tetragonal Al1 Pt8 (I4/mmm); MEAM (force field); average volume per atom 15 Å³/atom
chalcopyrite AgInTe₂; DFT (r2SCAN); average volume per atom 34 Å³/atom; vs measured: volume = 33.02 Å³/atom (diffraction)
hexagonal Po1 Te1 Zr1 (P6₃mc); r2SCAN+D3(BJ); average volume per atom 32 Å³/atom
tetragonal B1 C1 Fe1 Hf1 (P4/nmm); MACE-MPA-0 (machine-learned potential) (remark: not the ground state); average volume per atom 11 Å³/atom
orthorhombic N4 Ru3 Zr1 (Cmmm); MACE-MPA-0 (machine-learned potential); average volume per atom 10 Å³/atom
Sr2LaNbO6 (C2/m); hybrid DFT (HSE06); average volume per atom 15 Å³/atom
orthorhombic Cd4 La3 (Immm); hybrid DFT (HSE06); average volume per atom 29 Å³/atom
Mn3Fe (P63/mmc); DFT (PBEsol); average volume per atom 10 Å³/atom
orthorhombic Hf2 N1 Pd1 (Cmcm); MACE-MPA-0 (machine-learned potential); average volume per atom 15 Å³/atom
rhombohedral Al2 Co1 Fe4 (R-3m); MACE-MPA-0 (machine-learned potential); average volume per atom 12 Å³/atom
triclinic Cd1 Mg2 O4 Zn1 (P1), chemically ordered, P1; DFT (PBEsol); average volume per atom 10 Å³/atom
hexagonal Mg1 O6 Sn1 Y2 (P-6m2); MACE-MPA-0 (machine-learned potential); average volume per atom 14 Å³/atom
orthorhombic Co1 In2 (Fddd), uniaxial strain ε = +0.75% along [001]; hybrid DFT (HSE06); average volume per atom 18 Å³/atom; vs measured: unstrained Co1 In2 (Fddd): volume = 18.46 Å³/atom (diffraction)
tetragonal ordered CdSe₀.₅Te₀.₅ (P-4m2); DFT (LDA); average volume per atom 30 Å³/atom
orthorhombic Ni1 Pd4 Ru1 Si3 (Amm2); DFT (PBEsol); average volume per atom 13 Å³/atom
CaPdAgSn2 (F222), I-4m2 order; DFT (r2SCAN); average volume per atom 24 Å³/atom
monoclinic In1 Nb1 O4 (P2/c), +1% biaxial strain parallel to (001); DFT (r2SCAN); average volume per atom 12 Å³/atom; vs measured: unstrained In1 Nb1 O4 (P2/c): volume = 11.96 Å³/atom (diffraction)
Heusler VNi₂Al; DFT (r2SCAN); average volume per atom 12 Å³/atom
rhombohedral C3 Mo2 V2 (R3m); DFT (r2SCAN); average volume per atom 10 Å³/atom
Pd3Au3In2 (Pmmm), -1.5% uniaxial strain along [001]; DFT (r2SCAN); average volume per atom 17 Å³/atom
tetragonal Hf1 O1 Se1 (P4/nmm), -0.75% biaxial strain parallel to (110); hybrid DFT (HSE06); average volume per atom 14 Å³/atom
tetragonal Pt1 Ta2 (I4/mcm); PET-OMat-S (machine-learned potential); average volume per atom 18 Å³/atom
cubic Cr1 Ge1 Mn1 V1 (F-43m); DFT (r2SCAN) (remark: doubtful); average volume per atom 12 Å³/atom
tetragonal Nb1 P2 Ti3 (I4mm); optB88-vdW; average volume per atom 15 Å³/atom
trigonal H1 K1 Na1 P1 (P3m1); PET-OMat-S (machine-learned potential); average volume per atom 24 Å³/atom
Y6Al3O2 (I4/mmm); DFT (r2SCAN); average volume per atom 23 Å³/atom
GaAlSe2 (I4/mcm), +0.5% biaxial strain in the (001) plane; DFT (r2SCAN); average volume per atom 24 Å³/atom
tetragonal Al1 Eu2 Zn7 (P-4m2); hybrid DFT (HSE06); average volume per atom 20 Å³/atom
hexagonal Nb2 S8 Ta1 Zr1 (P-6m2); r2SCAN+D3(BJ); average volume per atom 20 Å³/atom
monoclinic Cd6 S2 Se1 Te3 (Cm); AM05; average volume per atom 31 Å³/atom
tetragonal Ag1 Ge2 Zr1 (P4/nmm); BEEF-vdW; average volume per atom 19 Å³/atom
monoclinic C1 Cr1 N1 Nb1 (C2/m); DFT (r2SCAN); average volume per atom 10 Å³/atom